{"formula": "BeInAlSe4", "sg": "I-4, tetragonal", "case": "neutral Al_In defect, 56 atoms per supercell", "xc": "DFT (PBEsol)", "theoretical widest gap near the Fermi level [eV]": 1.578, "theoretical gap between filled and empty levels [eV]": 1.578}
{"formula": "delafossite silver aluminum oxide", "sg": "R-3m, rhombohedral", "case": "Cu_Al defect, 1 out of 7", "xc": "DD-r²SCANH", "remark": "doubtful", "theoretical widest gap near the Fermi level [eV]": 2.047, "measured": "undoped AgAlO2 (3-layer polytype, R-3m): band gap = 3.2 eV (powder, diffuse reflectance)"}
{"formula": "delafossite cuprous aluminate", "sg": "R-3m, rhombohedral", "case": "Ni_Al defect, 1 out of 7", "xc": "DFT (PBEsol)", "theoretical widest gap near the Fermi level [eV]": 0.773, "theoretical gap between filled and empty levels [eV]": 0.000}
{"formula": "thortveitite-type indium disilicate", "xc": "hybrid DFT (HSE06)", "theoretical widest gap near the Fermi level [eV]": 4.741, "theoretical gap between filled and empty levels [eV]": 4.741}
{"formula": "LiLaC2N4", "sg": "P2_1/m, monoclinic", "case": "Cd_Li defect, 1 out of 4", "xc": "hybrid DFT (HSE06)", "theoretical widest gap near the Fermi level [eV]": 3.131, "theoretical gap between filled and empty levels [eV]": 0.000}
{"formula": "BaPb2Ti3O9", "sg": "Pm, monoclinic", "xc": "LC-ωPBE", "theoretical widest gap near the Fermi level [eV]": 8.456, "theoretical gap between filled and empty levels [eV]": 8.456}
{"formula": "CaSO4 (calcium sulphate)", "sg": "I4_1/a, tetragonal", "case": "Sr_Ca defect, 1 out of 8", "xc": "hybrid DFT (HSE06)", "theoretical widest gap near the Fermi level [eV]": 8.187, "theoretical gap between filled and empty levels [eV]": 8.187}
{"formula": "In3B2As4Sb", "sg": "P1, triclinic", "case": "Se_As defect (site 2 of 4), 1 out of 16", "xc": "hybrid DFT (HSE06)", "theoretical widest gap near the Fermi level [eV]": 0.550, "theoretical gap between filled and empty levels [eV]": 0.000}
{"formula": "MgCd3SeTe3", "sg": "Amm2", "xc": "HSE12", "theoretical widest gap near the Fermi level [eV]": 1.938, "theoretical gap between filled and empty levels [eV]": 1.938}
{"formula": "Ca8Al11NiO26", "sg": "P-4", "xc": "r²SCAN+rVV10", "theoretical widest gap near the Fermi level [eV]": 1.984, "theoretical gap between filled and empty levels [eV]": 1.984}
{"formula": "Ga7AlAs8", "sg": "Fmm2, orthorhombic", "case": "Si_Ga defect (site 2 of 3), 1 out of 14", "xc": "hybrid DFT (HSE06)", "theoretical widest gap near the Fermi level [eV]": 1.343, "theoretical gap between filled and empty levels [eV]": 0.000}
{"formula": "Ba2LaTaO6", "sg": "C2/m, monoclinic", "xc": "DD-RSH-CAM", "theoretical widest gap near the Fermi level [eV]": 6.331, "theoretical gap between filled and empty levels [eV]": 6.331}
{"formula": "Lu2Si2O7 (lutetium pyrosilicate)", "sg": "C2/m, monoclinic", "case": "Be_Si defect, 1 out of 6", "xc": "hybrid DFT (HSE06)", "theoretical widest gap near the Fermi level [eV]": 3.871, "theoretical gap between filled and empty levels [eV]": 2.114, "net spin moment of the cell [μB]": 2, "largest spin moment on one atom [μB]": 0.692, "measured": "undoped Lu2Si2O7 (C2/m): optical gap = 7.15 eV (10 K, exciton peak in synchrotron VUV luminescence excitation)"}
{"formula": "Na2Li2RuO4", "sg": "C2/m, monoclinic", "case": "Ni_Li defect, 1 out of 6", "xc": "hybrid DFT (HSE06)", "remark": "not the ground state", "theoretical widest gap near the Fermi level [eV]": 0.931, "theoretical gap between filled and empty levels [eV]": 0.470, "net spin moment of the cell [μB]": 7, "largest spin moment on one atom [μB]": 1.567}
{"formula": "InAsS4", "sg": "I-4, tetragonal", "case": "Cd_In defect, 1 out of 5", "xc": "DD-RSH-CAM", "remark": "doubtful: the cells may be in different spin or electronic states, so their differences needn't come from the stated change", "theoretical widest gap near the Fermi level [eV]": 3.075, "theoretical gap between filled and empty levels [eV]": 0.000, "net spin moment of the cell [μB]": 0.250, "largest spin moment on one atom [μB]": 0.033}
{"formula": "HfSSe", "sg": "P1, triclinic", "xc": "r²SCAN+D3(BJ)", "theoretical widest gap near the Fermi level [eV]": 1.014, "theoretical gap between filled and empty levels [eV]": 1.014}
{"formula": "LiYW2O8 (lithium yttrium tungstate)", "sg": "P2/c, monoclinic", "case": "Cu_Li defect, 1 out of 4", "xc": "N12", "theoretical widest gap near the Fermi level [eV]": 1.448, "theoretical gap between filled and empty levels [eV]": 1.448}
{"formula": "NbOI3", "sg": "C2", "case": "Mo substituting for Nb, 1 in 6", "xc": "hybrid DFT (HSE06)", "theoretical widest gap near the Fermi level [eV]": 1.470, "theoretical gap between filled and empty levels [eV]": 1.470, "net spin moment of the cell [μB]": 1}
{"formula": "WO3", "sg": "Pbcm", "case": "Nb substituting for W, 1 in 8", "xc": "LDA+U", "theoretical widest gap near the Fermi level [eV]": 1.460, "theoretical gap between filled and empty levels [eV]": 0.000, "measured": "undoped WO3 (P21/c): band gap = 2.7 eV"}
{"formula": "Ga6PAs5", "sg": "P31m", "xc": "hybrid DFT (HSE06)", "theoretical widest gap near the Fermi level [eV]": 1.675, "theoretical gap between filled and empty levels [eV]": 1.675}
{"formula": "W3MoS6Se2", "sg": "Imm2", "xc": "GW (G0W0 from r²SCAN)", "theoretical widest gap near the Fermi level [eV]": 1.274, "theoretical gap between filled and empty levels [eV]": 1.274}
{"formula": "chalcopyrite CdSnAs2", "sg": "I-42d", "case": "Mg substituting for Cd, 1 in 8", "xc": "r²SCAN0", "theoretical widest gap near the Fermi level [eV]": 1.246, "theoretical gap between filled and empty levels [eV]": 1.246, "measured": "undoped CdSnAs2 (chalcopyrite, I-42d): band gap = 0.26 eV"}
{"formula": "β-tellurium monoiodide", "case": "Bi_Te defect (5-fold site), 1 out of 12", "xc": "r²SCAN+D3(BJ)", "theoretical widest gap near the Fermi level [eV]": 0.444, "theoretical gap between filled and empty levels [eV]": 0.444, "measured": "undoped TeI (β, C2/m): band gap = 0.78 eV (single crystal, thermal gap from conductivity, electrical conductivity vs temperature)"}
{"formula": "CsLaIn2Br6", "sg": "R3, rhombohedral", "xc": "DFT (r2SCAN)", "theoretical widest gap near the Fermi level [eV]": 2.976, "theoretical gap between filled and empty levels [eV]": 2.976}
{"formula": "orthorhombic silicon disulfide", "case": "I_S defect, 1 out of 24", "xc": "DD-r²SCANH", "theoretical widest gap near the Fermi level [eV]": 2.545, "theoretical gap between filled and empty levels [eV]": 1.832, "net spin moment of the cell [μB]": 1, "largest spin moment on one atom [μB]": 0.157}
{"formula": "Cs2LiTlCl6", "sg": "Fm-3m, cubic", "xc": "SG4", "theoretical widest gap near the Fermi level [eV]": 3.160, "theoretical gap between filled and empty levels [eV]": 1.686}
{"formula": "Be2CuGaTe4", "sg": "I-42m, tetragonal", "xc": "DFT (PBEsol)", "theoretical widest gap near the Fermi level [eV]": 0.713, "theoretical gap between filled and empty levels [eV]": 0.713}
{"formula": "CdCN2", "sg": "R-3m", "xc": "TPSSh", "theoretical widest gap near the Fermi level [eV]": 3.314, "theoretical gap between filled and empty levels [eV]": 3.314}
{"formula": "Ag2GeS3", "sg": "Cm", "case": "O substituting for S (next to 2 Ag and 2 Ge), 1 in 18", "xc": "hybrid DFT (HSE06)", "theoretical widest gap near the Fermi level [eV]": 1.766, "theoretical gap between filled and empty levels [eV]": 1.766, "measured": "Ag2GeS3 (Cmc21): optical gap = 2.04 eV (extrapolated as for an indirect gap, at an unstated temperature, by diffuse reflectance, on a polycrystalline sample)"}
{"formula": "Mg2SiO4", "sg": "Fd-3m", "case": "Bi substituting for Mg, 6.25% Bi", "xc": "hybrid DFT (HSE06)", "theoretical widest gap near the Fermi level [eV]": 2.558, "theoretical gap between filled and empty levels [eV]": 1.740, "net spin moment of the cell [μB]": 1, "largest spin moment on one atom [μB]": 0.166, "measured": "undoped Mg2SiO4 (forsterite, Pnma): band gap = 8.8 eV (298 K, approximate value)"}
{"formula": "MgHg2Zn2Se5", "sg": "I-4m2, tetragonal", "case": "Cd_Mg defect, 1 out of 5", "xc": "DD-PBE0", "theoretical widest gap near the Fermi level [eV]": 1.208, "theoretical gap between filled and empty levels [eV]": 1.208}
{"formula": "CdZn5S5Te", "sg": "P3m1, trigonal", "case": "neutral Vac_S defect (site 5 of 5), 36 atoms per supercell", "xc": "hybrid DFT (HSE06)", "theoretical widest gap near the Fermi level [eV]": 1.126, "theoretical gap between filled and empty levels [eV]": 1.126}